First-principles data

| compound | symmetry | measured | functional | volume [Å³/atom] |
|---|---|---|---|---|
| Tl2ZrI2Br4 | No. 12 | - | r²SCAN+rVV10 | 34.4 |
| Zr5Ge4 | Pnma | - | r²SCAN | 19.4 |
| TlFeSbF6 | No. 1 | - | r²SCAN+U | 17.1 |
| Zr8Bi2S | C2/m | - | r²SCAN | 22.9 |
| Mg2Pd2In | No. 166 | - | r²SCAN | 17.3 |
| HfZrCTe | No. 187 | - | r²SCAN | 17.9 |
| CsLiRu2O8 | No. 12 | - | r²SCAN | 17.5 |
| Mg2Ir2Ge3 | No. 12 | - | r²SCAN | 16.8 |
| Ba2Pt3AgSi4 | P-4m2 | - | r²SCAN | 20.0 |
| C18H18SiSn | No. 2 | - | r²SCAN+rVV10 | 10.7 |
| NiCu | No. 59 | - | r²SCAN | 10.9 |
| BaPdAuGaSn | No. 129 | - | r²SCAN | 23.6 |
| CaPt4In6 | No. 121 | - | r²SCAN | 22.2 |
| BaAu2S2 | No. 141 | volume = 26.10 Å³/atom (293 K, diffraction) | r²SCAN+rVV10 | 26.3 |
| Hf3Zr2NbN6 | No. 12 | - | r²SCAN | 11.6 |
| γ-Hf(H2PO4)(PO4)·2H2O | - | volume = 11.38 Å³/atom (diffraction) | r²SCAN+rVV10 | 11.1 |
| C18H10Cl2CuN4 | P-1 | - | r²SCAN+rVV10 | 10.8 |
| Ca2MgCu4Si3 | P-4m2 | - | r²SCAN | 16.8 |
| Ca2ZnN | No. 63 | - | r²SCAN | 20.4 |
| K4(O2)Br3 | No. 15 | - | r²SCAN+rVV10 | 29.5 |
| CuInBi | No. 216 | - | r²SCAN | 23.7 |
| Na4CeDy3S8 | No. 166 | - | r²SCAN | 23.1 |
| Ce2PICl | No. 156 | - | r²SCAN+rVV10 | 30.9 |
| Na3Pu2Cl8 | No. 12 | - | r²SCAN+rVV10 | 27.4 |